First-principles data

monoclinic LaTaO₄ (space group No. 15) | DFT-PBEsol (remark: without LO-TO splitting) | top optical phonon 784 cm⁻¹ [measured: LaTaO4 (P21/c): highest zone-centre phonon = 832 cm⁻¹ (polycrystal, 97.5% dense, infrared reflectivity fit)]